Formula & Space group & Method & Result & experimental value \\
\hline
KY(TeO₃)₂ & Pnma, orthorhombic & r²SCAN+rVV10 & cell parameter a 13.440 Å; cell parameter along the b axis 6.016 Å; c lattice constant 8.335 Å & a = 13.563, b = 5.991, c = 8.56 Å (298 K, diffraction, on the paper's own axes) \\
ZnCr₂Se₄ & Fd3̄m, cubic & DFT-PBE & cell parameter a 10.588 Å & a = 10.494 Å (spinel) \\
HfMo2 & Fd-3m & r²SCAN+rVV10 & cell parameter a 7.531 Å & a = 7.55 Å (diffraction) \\
Cs₂CuNbSe₄ & Fddd, orthorhombic & rev-vdW-DF2 & cell parameter a 5.790 Å; cell parameter along the b axis 14.446 Å; c lattice constant 25.225 Å & a = 5.804, b = 14.486, c = 25.418 Å (293 K, X-ray diffraction, on the paper's own axes) \\